DFT results

Calculations on vanadium on the Ti site in cesium hexafluorotitanate in Fm-3m (1-in-4 replacement) with HSE yield a theoretical occupied-unoccupied gap of 3.372 eV, a net spin magnetisation per cell of 1 μ_B and a largest on-site spin moment of 0.954 μ_B.
Calculations on Mo3Rh5 in Amm2 with r²SCAN yield an a of 4.371 angstrom, a unit cell dimension b of 5.453 angstrom and a lattice constant c of 9.561 angstrom.
With HSE, we obtain for NiCuAl in Cmcm an electronic density of states near the Fermi level (within about 0.2 eV) of 0.206 states/eV per atom.
Calculations on Mn on the Cd site (site 2 of 3) in ordered Mg0.5Cd0.5S in P3m1 (1-in-9 replacement) with HSE yield a theoretical largest eigenvalue gap in the neighborhood of the Fermi level of 2.686 eV, a theoretical occupied-unoccupied gap of 2.686 eV, a net spin magnetisation per cell of 5 μ_B and a largest on-site spin moment of 4.465 μ_B.
Calculations on a film, in (100) orientation, of Sr2NiO3Cl (roughly 8 Å in thickness, outermost Ni sites occupied by Co) with r²SCAN yield a net magnetization of 0.4 μ_B/atom.
With GGA-PBEsol, we obtain for MgY3Ir2RhZn2 in Amm2 a ΔE_f of -0.7 eV per atom.
Calculations on AuSn2Sb in R3m with HSE yield a theoretical bandgap energy of 0.0 eV.
Calculations on Mg8Ag6Sn in R-3 with HSE yield an electronic density of states near the Fermi level (within about 0.4 eV) of 0.303 states/eV per atom.
Calculations on the SrCa8Bi6(10-11) surface in R-3 (film 14.8 angstroms in thickness) with r²SCAN (remark: doubtful: it includes the strain energy of another functional's geometry) yield a surface energy γ of 0.6 J/m².
Calculations on S on the O site (site 3 of 4) in h-yttrium indium oxide (1-in-18 replacement) with HSEsol yield a theoretical largest eigenvalue gap in the neighborhood of the Fermi level of 3.004 eV and a theoretical occupied-unoccupied gap of 3.004 eV. As measured, undoped YInO3 (P63cm) has a band gap of 3.8 eV (powder, diffuse reflectance edge).
Calculations on neutral antisite Cu on the Se sublattice (next to 3 Cu and 1 Ge) in TiCu6GeSe8 in I-4m2 (32-atom supercell) with GGA-PBEsol yield an electronic density of states near the Fermi level (within about 0.4 eV) of 0.505 states/eV per atom.
Calculations on a neutral Mn-on-Li antisite (site 1 of 2) in Li2MnZrSe4 in P2/m (32-atom cell) with r²SCAN (remark: not the ground state) yield a mean radial shift ⟨Δr⟩ of the defect's first neighbours (negative if inward) of -0.048 angstrom and a maximum host-atom displacement of 0.061 angstrom.
Calculations on Li substituting for Cu in CuAuF5 in C2/c (1 in 4) with HSE (remark: doubtful) yield a theoretical largest eigenvalue gap in the neighborhood of the Fermi level of 2.922 eV.
With HSE, we obtain for RbVN2 in I-42d an electron band mass of 0.34 m0.
With HSE, we obtain for the (11-20) surface of Ta2Nb2CN in P3m1 (9.3 Å film) a theoretical bandgap energy of 0.0 eV.
Calculations on neutral antisite Cu on the Al sublattice (site 4 of 4) in CuAl7 in P4/mmm (32-atom supercell) with HSE yield an electronic density of states near the Fermi level (within about 0.4 eV) of 0.308 states/eV per atom.
Calculations on the NbMo2Al8(100) surface in C2/m (film 13.6 angstroms in thickness) with HSE12s yield a theoretical bandgap energy of 0.0 eV.
With r²SCAN, we obtain for neutral antisite Te on the Si sublattice (4-fold site) in a sheet of silicon telluride (30-atom supercell) (remark: doubtful) an E_vac − E_F of 4.5 eV.
Calculations on Zn3SSeTe in Pm with MN12-L yield a theoretical largest eigenvalue gap in the neighborhood of the Fermi level of 1.199 eV and a theoretical occupied-unoccupied gap of 1.199 eV.
Calculations on TiSnSSe3 in Cm with HSE06+D3(BJ) (remark: doubtful) yield an electronic density of states near the Fermi level (within about 0.4 eV) of 0.145 states/eV per atom.
With HSE, we obtain for Se on the S site (site 3 of 4) in ordered Hg0.25Zn0.75S in Pm (1-in-16 replacement) (remark: doubtful: it includes the strain energy of another functional's geometry) an energy of substitution of 0.1 eV.
Calculations on the (110) surface of NiFe2Se4 in C2/m (9.9 Å film) with PET-OMat-S (machine-learned potential) yield a surface energy γ of 0.3 J/m².
With GGA-PBEsol, we obtain for the ordered MgSe0.5Te0.5(110) surface in P4/mmm (film 14.3 angstroms in thickness) a theoretical min. direct gap of 1.032 eV.
Calculations on Pd13Pt2Au18 in P1 (middle one of the dopant pairs) with GAM yield an electronic density of states near the Fermi level (within about 0.4 eV) of 0.636 states/eV per atom.
Calculations on the Ca3Al2Ge4(110) surface in C2/m (film 15.4 angstroms in thickness) with GGA-PBEsol yield an E_vac − E_F of 3.4 eV.
Calculations on neutral antisite Te on the Ni sublattice in NiTeO2 in R-3m (32-atom supercell) with r²SCAN (remark: doubtful) yield a net spin magnetisation per cell of 1.913 μ_B.
Calculations on KNaNb2O6 in P4/mmm with r²SCAN yield a ΔE_f of -2.8 eV per atom.
Calculations on a neutral Ge vacancy (next to 2 Hf, 3 Pd and 4 Sc) in Sc2HfPd3Ge3 in Amm2 (36-atom supercell) with r²SCAN yield a mean radial shift ⟨Δr⟩ of the defect's first neighbours (negative if inward) of -0.029 angstrom and a maximum host-atom displacement of 0.135 angstrom.
With r²SCAN, we obtain for a neutral Ni vacancy in LaScNiS3 in P21/m (24-atom host supercell, chemical potentials taken from the elemental phases) an E_form of -0.2 eV.
Calculations on Ti2PtPdGa2 in P-6m2 with r²SCAN yield an electronic density of states near the Fermi level (within about 0.4 eV) of 0.641 states/eV per atom.
With HISS, we obtain for BaCoP2O7 in P-1 a theoretical largest eigenvalue gap in the neighborhood of the Fermi level of 6.419 eV, a theoretical occupied-unoccupied gap of 6.419 eV and a largest on-site spin moment of 2.695 μ_B.
With OFR2, we obtain for a neutral Ru-on-Ir antisite (next to 12 Ir) in RuIr7 in Fm-3m (32-atom cell, Ir-rich) (remark: doubtful: it includes the strain energy of another functional's geometry) an E_form of -0.1 eV.